Computed values

[DFT-PBE] tetragonal Au2Al (I4/mmm), fixed ScAu2 cell: density of states within about 0.2 eV of the Fermi energy = 0.307 states/eV per atom, mean magnitude of the group velocity on the Fermi surface = 10.39 10⁵ m/s
[PET-OMAD-S (machine-learned potential)] monoclinic IrMoGe2 (P2_1): lowest ω_opt(Γ) (< 0 if imaginary) = 84.31 cm^-1
[DFT (LDA)] rhombohedral GaSc4N5 (R-3m) (remark: doubtful: the gap is so narrow that the bands may be inverted): mh* (harmonic average over directions) = 0.640 m₀
[DFT (LDA)] TiO2 (Fd-3m), +1.5% biaxial strain in the (001) plane: ρ = 1.851 g/cm^3, mean nearest-neighbour distance = 1.799 Å, minimum first-shell distance around O = 1.799 Å, longest O bond length in the first coordination shell = 1.799 Å, strain along the (001) plane normal = -2.401 %; vs measured: unstrained TiO2 (rutile, P42/mnm): density 4.24 g/cm³ (specific gravity of mineral)
[DFT-r2SCAN] In3V3As8 (Pm) (remark: doubtful): magnetization M = 0.05 μ_B/atom
[DFT (LDA)] trigonal Sn3S5Se (P3m1): bulk modulus K = 41 GPa
[DFT (LDA)] β-manganese dioxide (P4_2/mnm), -0.5% equibiaxial strain in (001): magnetization M = 0.00 μ_B/atom
[DFT-PBE] cubic niobium nitride (NbN) (Fm-3m), fixed HfN cell: elastic stiffness constant C44 = 67.77 GPa, isotropic Poisson ratio (VRH) = 0.305, longitudinal acoustic velocity (polycrystalline average) = 6.725 km/s, isotropic aggregate VS = 3.562 km/s, Debye temperature from elastic constants = 522.8 K; vs measured: unstrained NbN (Fm-3m): C44 117 GPa (295 K, neutron scattering), Poisson's ratio 0.26 (sound velocity), Debye temperature 363 K (calorimetric, heat capacity); unstrained NbN (hexagonal epsilon-NbN, P63/mmc): longitudinal speed of sound 8.77 km/s (ceramic, 300 K, ultrasonic interferometry), transverse speed of sound 4.91 km/s (ceramic, 300 K, ultrasonic interferometry)
[RPBE] rhombohedral AlGaO3 (R3m): formation energy from the elements = -2.22 eV/atom
[DFT-PBEsol] Rb2PdAgF6 (I4/mmm), -3% uniaxial strain along [001] (remark: doubtful): σ (uniaxial, tension positive) = -2.527 GPa
[Stillinger-Weber (force field)] molybdenum ditelluride (MoTe2), two-dimensional crystal, -2.4% equibiaxial in-plane strain: lowest ω_opt(Γ) (< 0 if imaginary) = 116.6 cm^-1
[PET-OMAD-S+D3(BJ) (machine-learned potential)] HfSSe (P3m1) (remark: without LO-TO splitting): highest optical phonon frequency at Γ = 308 cm^-1
[DFT-PBE] Mn3Rh6Pt3B5 (P-62m): volume per atom = 12.3 Å^3/atom
[DFT-PBE] triclinic CdZnBe10O12 (P1): longest Be bond length in the first coordination shell = 1.827 Å
[DFT-PBEsol] monoclinic GaIn3Sb4 (Cm): ρ = 5.659 g/cm^3, mean nearest-neighbour distance = 2.736 Å, lattice parameter a = 15.05 Å, b lattice parameter = 4.537 Å, length of lattice vector c = 7.865 Å, lattice parameter β (conventional cell) = 100.0 degrees
[GFN1-xTB (tight binding)] rhombohedral GaInPAs (R3m), +2.4% biaxial (0001) strain at constant perpendicular cell length: strain-induced change in total energy = 11.74 meV per atom, half-trace of the in-plane stress tensor (compression negative) = 3.040 GPa